DFT results

compound	space group	system	theory	remark	result	experiment
Al2Au2Dy	P4/nmm	-	DFT (r2SCAN)	-	formation enthalpy -0.77 eV per atom	-
Y2Al3Si2	C2/m	(100) surface, 9.9 Å film	HISS	-	calculated VBM–CBM gap 0.00 eV	-
AlCuPt2	P4/mmm	Rh_Pt, 1 in 16	AM05	-	N(E) within ~0.4 eV of EF 0.260 states/eV per atom	-
ScKSe2	R-3m	(11-20) surface, 5.9 Å film	hybrid DFT (HSE06)	-	surface energy 0.59 J/m²	-
Al6Ge5	R-3c	Pb_Ge (6-fold site), 1 in 20	DFT (r2SCAN)	-	calculated largest Eg near the Fermi energy 0.484 eV; calculated electronic gap between occupied and empty levels 0.484 eV	-
double perovskite OsNiBa2O6	-	-	DFT-PBEsol	-	N(E) within ~0.4 eV of EF 0.510 states/eV per atom; spin polarization around the Fermi energy 35.32 %; maximum site-projected spin moment 1.599 μ_B	ordered moment 2.13 μB (for Ni, 5 K, neutron powder diffraction in 45 kOe)
VMoSe4	Pmma	Cl_Se (next to 1 Mo and 2 V), 12.5% Cl	rVV10	-	N(E) within ~0.4 eV of EF 0.407 states/eV per atom; net μ_spin per cell 0.000 μ_B; maximum site-projected spin moment 0.000 μ_B	-
HgMnSe2	P6_3/mmc	V_Hg⁰, 32-atom cell, from the pure elements	DFT (LDA)	doubtful: it includes the strain energy of another functional's geometry	formation energy E_f 0.17 eV	-
Be2MgSe3	Cc	(010) surface, 11.5 Å film	TASK	-	CBM depth below vacuum 1.87 eV	-
CoFeSi	P-62m	-	DFT (r2SCAN)	-	B0 204 GPa	-
InAu2	I4/mcm	-	DFT (r2SCAN)	-	a-axis lattice constant 5.571 Å; length of lattice vector c 8.062 Å; ρ 13.51 g/cc; average nearest-neighbor distance 2.800 Å; minimum atomic pair distance r_min 2.761 Å	-
SnPbSSe	Cm	-	hybrid DFT (HSE06)	-	calculated largest Eg near the Fermi energy 0.520 eV; calculated electronic gap between occupied and empty levels 0.520 eV	-
Zn2CdS3	R3m	-	HISS	-	calculated VBM–CBM gap 3.13 eV	-
AuHg2InS4	Pmn21	-	MACE-MPA-0 (machine-learned potential)	-	formation enthalpy -0.22 eV per atom	-
MoN	P3m1	Sb_Mo, 1 in 18	DFT (r2SCAN)	doubtful	ΔE_sub 4.24 eV	-
Ca2Au2PSb	P3m1	Te substituting for Sb, 1 in 9	hybrid DFT (HSE06)	doubtful	N(E) within ~0.4 eV of EF 0.191 states/eV per atom	-
Cu3Ni	P4/mmm	-	DFT-PBEsol	-	formation enthalpy 0.01 eV per atom	-
In8P5Sb3	P1	Te_Sb (site 1 of 3), 1 in 6	PET-OMAD-S (machine-learned potential)	-	ΔE_sub -0.45 eV	-
VTlCs2F6	-	(110) film, about 13 Å thick	hybrid DFT (HSE06)	-	IP 5.06 eV	-
Pd9Ti2Mg	P4/mmm	V_Pd⁰ (site 1 of 4), 48-atom cell, from the pure elements	hybrid DFT (HSE06)	doubtful: it includes the strain energy of another functional's geometry	formation energy E_f 1.76 eV	-
Mg2Ga	P63/mmc	Li substituting for Mg, 1 in 36	MS0	-	N(E) within ~0.4 eV of EF 0.401 states/eV per atom	-
YMg3Ca2	P4/mmm	(110) surface, 10.8 Å film	r²SCAN+D3(BJ)	-	N(E) within ~0.2 eV of EF 0.871 states/eV per atom	-
GaIn5Se4S2	P3m1	V_In⁰ (site 3 of 5), 36-atom cell, from the pure elements	HSE06+D3(BJ)	doubtful: it includes the strain energy of another functional's geometry	formation energy E_f 3.11 eV	-
Sc6Ru5Co	Immm	(001) surface, 13.4 Å film	DFT (r2SCAN)	-	N(E) within ~0.2 eV of EF 0.614 states/eV per atom	-
Sc2GeN	R-3m	Ge_N⁰, 28-atom cell, from the pure elements	DFT (r2SCAN)	-	formation energy E_f 5.07 eV	-
In2AlN3	I-4m2	(100) surface, 6.7 Å film	DFT (r2SCAN)	-	surface energy 1.72 J/m²	-
SiSTe	P2_1/c	sheet, 2 layers	HSE06+D3	-	average nearest-neighbor distance 2.256 Å; separation of the outermost nuclei along the surface normal 10.85 Å; mean interlayer d-spacing 6.978 Å	-
Cr23C6	Fm-3m	Mo_Cr (3-fold site), 1 in 23	optB88-vdW	doubtful: it includes the strain energy of another functional's geometry	ΔE_sub 0.75 eV	-
SnRuLi2O6	Pnn2	-	DFT-PBEsol	without LO-TO splitting	top zone-centre optical mode 704 cm^-1	-
GaMn3Hf2	P6_3/mmc	-	DFT-PBEsol	-	formation enthalpy -0.38 eV per atom	-
wolframite TaInO4	P2/c	Zn_In, 25% Zn	PBEsol+U	-	net μ_spin per cell 0.999 μ_B; maximum site-projected spin moment 0.089 μ_B	-
AlV2Ti3	Cmmm	-	DFT-PBEsol	-	cell volume per atom 15.0 Å³ per atom	-